Simulation summary

Crystal, Space group, Case, Theory, Remark, Average volume per atom [Å3/atom], expt.
Mo2 Ru1 Ti1, I4/mmm, -, PET-MAD-S 1.6 (machine-learned potential), -, 15.3, -
Ce1 H1 S1, P6₃/mmc, -, HSE, -, 17.2, -
Hf5BN4, I4/m, at 6 GPa, BLYP, -, 12.3, -
K1 S1 Se1 Y1, R3m, -, HSE, -, 27.5, -
As2 B1 In4 P1 Sb2, Cm, -0.8% (001) biaxial strain, r2SCAN+D3(BJ)-ATM, -, 26.2, -
full-Heusler YPd₂Sn, -, -, PET-OMAD-S (machine-learned potential), -, 18.7, volume 18.81 Å³/atom (diffraction)
Ge4 Lu1 Ta1, Amm2, -, PET-OMAD-S (machine-learned potential), -, 17.7, -
NaAgC2, P4/mmm, -, PBEsol+D3, -, 17.7, -
As4 Hg1 Sc4 Se1, R3m, +3% [112̄0] uniaxial strain, HSE, -, 28.6, -
Ba3 Mo1 O6, C2/m, +1.5% (001) biaxial strain, AM05, -, 17.0, -
rutile MgF2, P42/mnm, started as rutile, r²SCAN, -, 10.7, volume 10.73 Å³/atom (diffraction)
Ag1 Al2 Sr1 Zn1, Imm2, -, PET-MAD-S 1.6 (machine-learned potential), -, 21.4, -
Cd1 Sn1 Te2, P3m1, -, LDA, -, 33.9, -
Cu3 Sb1 Te4, P4̄3m, -, optPBE-vdW, -, 29.3, -
Co1 Cu1, Pm3̄m, -, HISS, doubtful, 12.8, -
Ag2 Cd1 Se4 Si1, I4̄2m, +0.5% [001] uniaxial strain, r²SCAN, -, 25.7, -
ZnNb2B6, P6/mmm, -, BEEF-vdW, -, 9.2, -
IrIn6, P4/mmm, at 3 GPa, MACE-MPA-0 (machine-learned potential), -, 23.4, -
Hg4ZnS5, I-4m2, +1% uniaxial strain along [100], r2SCAN+D3(BJ), -, 24.3, -
Au1 In1 Pd1, Imma, -, OFR2, -, 20.4, -
Li2 S1 Se2 Si1, Imm2, -, GGA-PBEsol, -, 20.9, -
Ge1 Si3 Ta2, C2, -, MACE-MPA-0 (machine-learned potential), -, 14.9, -
L12 Ni₃Ge, Pm3̄m, -, rVV10, -, 11.7, -
Al1 Mg1 Pt2, P4/mmm, -, GGA-PBEsol, -, 14.7, -
rock-salt quicklime, -, at a pressure of 8 GPa, rigid-ion Morse (force field), -, 12.9, "CaO (Fm-3m) at ambient pressure: volume 13.92 Å³/atom (300 K, diffraction)"
Be2SnGeP2As2, C2, -, PET-OMAD-S (machine-learned potential), -, 19.5, -
Na2TaBiO6, R3, +0.8% biaxial strain in the (10-10) plane, GGA-PBEsol, -, 12.6, -
TaRh2, Cmmm, +1.6% biaxial strain in the (001) plane, optB88-vdW, -, 15.5, -
Al2 As1 Ga1 N2, P3m1, -, r²SCAN, -, 14.5, -
T′-lanthanum cuprate, I4/mmm, -, HISS, -, 14.2, La2CuO4 (Cmce): volume 13.63 Å³/atom (diffraction)
InGe2NbO8, I-4m2, -, GGA-PBEsol, -, 11.4, -
Au1 Ba2 P1, Fm3̄m, -, r²SCAN, -, 30.5, -